{"formula": "LaPdSn", "sg": "Pnma", "case": "(001) surface, 15.8 Å film", "xc": "r²SCAN+SOC", "computed band gap [eV]": 0.00}
{"formula": "CuHfPd2(100) slab", "sg": "I4/mmm", "case": "5.9 Å thick", "xc": "HISS+SOC", "computed band gap [eV]": 0.00}
{"formula": "Rh4Sc4Y5", "sg": "I4/m", "xc": "HISS", "computed band gap [eV]": 0.00}
{"formula": "O3PdRa2(001) slab", "sg": "Immm", "case": "13.5 Å thick", "xc": "HSE12s", "computed band gap [eV]": 2.05}
{"formula": "MoS4W", "sg": "P-6m2", "xc": "rev-vdW-DF2", "computed band gap [eV]": 0.88, "lab value": "MoS4W (alloy, P63/mmc): band gap 1.4 eV (photoluminescence at ambient conditions)"}
{"formula": "ZrS3 (zirconium trisulfide)", "sg": "P2_1/m", "case": "free-standing 2D crystal, 2 ML", "xc": "r²SCAN+D3(BJ)-ATM", "computed band gap [eV]": 1.49, "lab value": "bulk ZrS3 (ZrSe3 type, P21/m): optical gap 2.08 eV (single crystal, indirect exciton gap, E perpendicular to b, optical absorption)"}
{"formula": "LiYI4", "sg": "P2/m", "xc": "LDA", "computed band gap [eV]": 2.10}
{"formula": "Hg7MgS2Te6", "sg": "Pm", "xc": "HSE06", "computed band gap [eV]": 0.21}
{"formula": "ZrW2MoSe5S3", "sg": "Pm", "xc": "rev-vdW-DF2", "computed band gap [eV]": 0.00}
{"formula": "MgAs2P2", "sg": "P21/c", "xc": "HSE06", "computed band gap [eV]": 0.79}
{"formula": "Hf2SZr", "sg": "Cmcm", "xc": "HSE06", "computed band gap [eV]": 0.00}
{"formula": "BaCuCrAs2", "sg": "I-4m2", "xc": "HSE06", "computed band gap [eV]": 0.00}
{"formula": "ScIn3Ga2Al4N10", "sg": "C2", "xc": "HSE06", "computed band gap [eV]": 2.83}
{"formula": "GaIn3Se2Te2", "sg": "Cm", "xc": "HSE06+D3", "computed band gap [eV]": 0.62}
{"formula": "K2Al2SeS3", "sg": "P1", "xc": "HSE06", "computed band gap [eV]": 4.28}
{"formula": "Ga2Pd2ScY", "sg": "P-3m1", "xc": "MS1", "computed band gap [eV]": 0.00}
{"formula": "Cs2In2As2O", "sg": "C2/m", "case": "(010) surface, 4.3 Å film", "xc": "AM05", "computed band gap [eV]": 0.96}
{"formula": "AgIrLa2(11-20) slab", "sg": "R-3m", "case": "4.2 Å thick", "xc": "r²SCAN", "computed band gap [eV]": 0.00}
{"formula": "As2BaNiTi", "case": "film with its surfaces parallel to the (100) planes, about 12 Å thick, with zirconium in place of the outermost titanium", "xc": "HSE06", "remark": "doubtful", "computed band gap [eV]": 0.55}
{"formula": "Sr2BiF2", "case": "(101) film, about 8 Å thick (on the ordered crystal's own axes), with H for the outermost F", "xc": "r²SCAN", "computed band gap [eV]": 0.00}
{"formula": "CaClO2Y(010) slab", "sg": "C2/m", "case": "3.9 Å thick", "xc": "HSE06", "computed band gap [eV]": 4.86}
{"formula": "ZrTiO4", "case": "(110) film, about 7 Å thick ({100} on the underlying tetragonal axes)", "xc": "MS-B86bl", "computed band gap [eV]": 3.00}
{"formula": "Rb4AlIn5", "sg": "I4mm", "xc": "r²SCAN", "computed band gap [eV]": 0.15}
{"formula": "Pd5Au4Bi", "sg": "P4/mmm", "case": "(110) surface, 4.7 Å film", "xc": "HSE06", "computed band gap [eV]": 0.00}
{"formula": "IrLa6Sn2(10-10) slab", "sg": "P-62m", "case": "14.7 Å thick", "xc": "HSE06", "computed band gap [eV]": 0.00}
{"formula": "AgCdInSe3(010) slab", "sg": "Cm", "case": "6.4 Å thick", "xc": "HSE12s", "computed band gap [eV]": 2.04}
{"formula": "Ag6P2TeS7", "sg": "Pm", "xc": "PBEsol", "computed band gap [eV]": 0.66}
{"formula": "Ga2AlTe4", "sg": "I-42m", "xc": "HSE06", "computed band gap [eV]": 0.00}
{"formula": "Sc2Ga3AlN6", "sg": "Cmmm", "xc": "PBEsol", "computed band gap [eV]": 0.41}
{"formula": "Se3Ti2(010) slab", "sg": "P2_1/m", "case": "8.8 Å thick", "xc": "r²SCAN", "computed band gap [eV]": 0.00}
{"formula": "MoPt2", "sg": "Immm", "xc": "PBEsol+DMFT", "computed band gap [eV]": 0.00}
{"formula": "CdInPS", "sg": "R3m", "xc": "HSE03", "computed band gap [eV]": 1.37}